Computed values

Formula; Space group; Case; measured; Method; Calculated widest gap near the Fermi level [eV]; Calculated gap between filled and empty levels [eV]
In2Al6SnSb7; C2; close pair; -; DFT-HSE06; 1.064; 0.000
Br₆MgRbSb; #149; Cl_Br defect, Cl doping level: 5.56%; -; DFT-HSE06; 3.797; 3.797
MgCd₂HgSe₄ (magnesium cadmium mercury selenide); #121; Ga_Hg defect, on 1 of 5 sublattice sites; -; DFT-r2SCAN; 1.127; 0.000
CaSnO₃ (calcium tin oxide); #148; Ta_Sn defect, on 1 of 6 sublattice sites; undoped CaSnO3 (R-3): band gap = 4.4 eV (powder, optical absorption); DFT-HSE06; 4.072; 0.000